LiFeHf2O6 (R3)
functional: Hartree-Fock
remark: without LO-TO splitting
highest-frequency Γ mode without LO–TO splitting: 765 cm-1

TaTe4 (P4/mcc), +1.12% shear strain between [110] and [001]
functional: r2SCAN+D3(BJ)-ATM
computed E_g: 0.00 eV
experiment: unstrained TaTe4 (P4/mcc): band gap 0 eV (metallic, no gap)

Ag2GeTeO6 (R3)
functional: MACE-MPA-0 (machine-learned potential)
remark: doubtful: the cell is unstable against strain in DFT
elastic modulus C11: 182.0 GPa
elastic modulus C12: 84.42 GPa
elastic modulus C13: 47.84 GPa
elastic modulus C33: 113.2 GPa
elastic modulus C44: -3.23 GPa

CeAg2In (Fm-3m)
functional: PBEsol
net magnetic moment μ: 0.17 μB/atom

Y2PtNi (P4/mmm)
functional: PBEsol+DMFT
maximum dynamically screened moment of a d shell in the paramagnetic state: 0.087 Bohr magnetons
max. d-shell μ_inst: 1.020 Bohr magnetons
quasiparticle mass enhancement 1/Z: 1.134

Co2 Ge1 Ni1 Si1 (P-6m2), at 12 GPa
functional: PBEsol
ρ(300 K): 12.6 uOhm cm

Al2 Ga3 N4 P1 (Imm2)
functional: HSE06
bulk modulus K: 166 GPa

2H delafossite YCuO2
functional: DD-RSH-CAM
computed E_g: 4.95 eV
experiment: YCuO2 (phase not stated): optical gap 3.5 eV

SiGe4C (P3m1), at 3 GPa
functional: PET-OMat-S (machine-learned potential)
remark: without LO-TO splitting
highest-frequency Γ mode without LO–TO splitting: 627 cm-1

SrMg5N2Sb2 (I4/mmm)
functional: HSE06
harmonic mean of the directional hole effective masses: 0.164 m0

CdO (cadmium oxide) (I4/m), +2.4% uniaxial strain along [100]
functional: PBEsol
remark: without LO-TO splitting
highest-frequency Γ mode without LO–TO splitting: 539 cm-1
experiment: unstrained CdO (rocksalt, Fm-3m): highest zone-centre phonon 262 cm⁻¹ (infrared measurements)

Hf1 Hg1 Pd1 (P4/nmm)
functional: r2SCAN
lowest q = 0 optical phonon frequency ν_opt (minus sign if imaginary): 50.28 cm-1

Al1 Mo1 Ni1 (Imma)
functional: r2SCAN
ρ(300 K): 34.1 uOhm cm

Rh3 Y2 Zn1 (R-3m)
functional: PET-MAD-S 1.6 (machine-learned potential)
bulk modulus K: 133 GPa

Bi1 Ca2 Sb2 (Immm)
functional: HSE06
density of electronic states g(E) within roughly 0.2 eV on either side of the Fermi level: 0.348 states/eV per atom

ordered Al0.5In0.5N (P-4m2)
functional: PBEsol
Voigt–Reuss–Hill shear modulus: 78.69 GPa
Young's modulus E in the Hill approximation: 203.9 GPa
highest zone-center phonon frequency of the computed cell: 648.1 cm-1
mixing energy relative to AlN and InN in the F-43m structure: 52.99 meV atom⁻¹
Poisson's ratio from the Hill-averaged bulk and shear moduli: 0.296
longitudinal wave velocity of the polycrystalline aggregate: 7.010 km/s

ordered Ta1.5Nb0.5W (P4/mmm)
functional: PBEsol+DMFT
maximum dynamically screened moment of a d shell in the paramagnetic state: 0.131 Bohr magnetons
max. d-shell μ_inst: 1.738 Bohr magnetons
quasiparticle mass enhancement 1/Z: 1.027

C2 Hf1 N2 Ti3 (P4/mmm)
functional: r2SCAN
E_f: -1.49 eV atom⁻¹

Ba1 In2 Sc1 (P4/mmm)
functional: PET-OMAD-S (machine-learned potential)
mean atomic volume: 28.0 Å³/atom

Br2 Cd1 O2 Pb1 Sr1 (Cm)
functional: PBEsol
Voigt–Reuss–Hill shear modulus: 17.49 GPa
Young's modulus E in the Hill approximation: 45.86 GPa
Poisson's ratio from the Hill-averaged bulk and shear moduli: 0.311
longitudinal wave velocity of the polycrystalline aggregate: 3.177 km/s
v_t (polycrystal): 1.665 km/s

YRh2Zn3 (P6/mmm)
functional: PBEsol
elastic modulus C33: 257.1 GPa
elastic modulus C44: 61.49 GPa
ħω_p (directional average): 4.770 eV
ħω_p,ab: 4.216 eV
free-carrier plasma energy in the c direction: 5.720 eV
ρ_0λ averaged over transport directions: 12.07 10⁻¹⁶ Ω m²

Cu3 S4 Zr1 (I-42m)
functional: PBEsol
E_f: -0.66 eV atom⁻¹

Al1 B1 In1 P3 (Cm)
functional: r2SCAN
harmonic mean of the directional hole effective masses: 0.293 m0
Voigt–Reuss–Hill shear modulus: 59.59 GPa
Young's modulus E in the Hill approximation: 148.2 GPa
Poisson's ratio from the Hill-averaged bulk and shear moduli: 0.244
Vickers hardness predicted by an empirical model: 8.999 GPa

NbPt2Ni (I-4m2)
functional: N12
mean atomic volume: 14.4 Å³/atom